Simulation summary

Task: estimate the r²SCAN result for MoGe2C3 in P63mc, no. 186 (remark: doubtful: it includes the strain energy of another functional's geometry).
Answer: ΔEf 0.48 eV per atom

Q: What does PBE+D2 give for Heusler MnNi2Sb in Fm-3m, no. 225?
A: The calculated electronic band gap is 0.00 eV.

Task: estimate the PET-OMAD-S (machine-learned potential) result for cubic perovskite RbZnF3 in Pm-3m.
Answer: volume per atom 13.9 Å^3/atom
Experimentally, RbZnF3 (P63/mmc) has a volume of 14.50 Å³/atom (diffraction).

Task: estimate the GGA-PBEsol result for CoIr3Sn4 in R3, no. 146.
Answer: ΔEf -0.07 eV per atom

Task: estimate the GGA-PBE result for Ba2ZrTiO6 in P4/mmm (-1% biaxial strain in the (110) plane).
Answer: out-of-plane strain ε⊥ for the (110) orientation 0.648 %

Q: What does GGA-PBE give for HfTiZr2S8 in C222, no. 21?
A: The ρ is 3.944 g/cm^3, the average nearest-neighbor distance is 2.477 angstrom, the a-axis length is 7.091 angstrom, the lattice parameter b is 11.14 angstrom, the c-axis length is 7.093 angstrom and the average distance from the S site to its 3 nearest neighbors is 2.518 angstrom.

Q: What does GGA-PBE give for Ga3ScO6 in R-3, no. 148 (R-3 order with 29% unlike pairs)?
A: The volume per atom is 10.5 Å^3/atom.

Q: What does MACE-MPA-0 (machine-learned potential) give for GeSnC2 in R3m, no. 160?
A: The ΔEf is 0.67 eV per atom.

Q: What does GGA-PBEsol give for cubic dititanium carbide?
A: The average DOS within approximately ±0.4 eV of the Fermi level is 0.524 states/eV per atom.

Q: What does r²SCAN give for GaB4N5 in R3m, no. 160 (+1% biaxial strain in the (10-10) plane)?
A: The calculated electronic band gap is 2.63 eV.

Task: estimate the PBE+D3(BJ) result for MoReSe4 in P-6m2.
Answer: volume per atom 19.4 Å^3/atom

Task: estimate the rVV10 result for WMoTe4 in Pmma (+1% uniaxial strain along [001]).
Answer: minimum optical phonon frequency ω_min at the Γ point (imaginary modes negative) 21.53 cm^-1

Q: What does MACE-MPA-0 (machine-learned potential) give for SrAgNiAs2 in I-4m2, no. 119 (+2% biaxial strain in the (001) plane, other dimensions held)?
A: The energy relative to the unstrained structure is 6.210 meV per atom and the average in-plane stress (σxx + σyy)/2 (tensile > 0) is 2.320 GPa.

Q: What does AM05 give for ScInAlN3 in P3m1, no. 156 (+3.6% shear strain between [1-100] and [0001])?
A: The me* is 0.45 mₑ.

Q: What does HSE06@PBE give for zirconium orthogermanate in R-3m, no. 166?
A: The calculated electronic band gap is 6.28 eV.

Task: estimate the LDA result for Ga2AlAs2Sb in P3m1, no. 156.
Answer: minimum optical phonon frequency ω_min at the Γ point (imaginary modes negative) 46.92 cm^-1